Calculated properties

NbPBr (P-6m2); PBE+D3(BJ); volume 19 Å³/atom
WMo3S6Se2 (P-6m2), under uniaxial strain of +2.25% in the [11-20] direction; PET-OMat-S+D3(BJ) (machine-learned potential); volume 18 Å³/atom
Pd2Si (P6_3/mmc), under 6 GPa; AM05; volume 13 Å³/atom; vs experiment: Pd2Si (P-62m) at ambient pressure: volume 13.94 Å³/atom (diffraction)
Hf3TiO8 (P2/m), -0.5% biaxial strain in the (100) plane; MACE-MPA-0 (machine-learned potential); volume 12 Å³/atom
Ni3Sn2Sb2 (Cm); PBEsol; volume 18 Å³/atom
4H-Au (P6_3/mmc), under uniaxial strain of +1.5% in the [0001] direction; EAM (force field); volume 17 Å³/atom; vs experiment: unstrained Au (Fm-3m): volume 16.88 Å³/atom (293 K, diffraction)
InAl2Sb3 (P3m1); r2SCAN; volume 31 Å³/atom
AsGaAlP3 (P3m1); PBEsol; volume 22 Å³/atom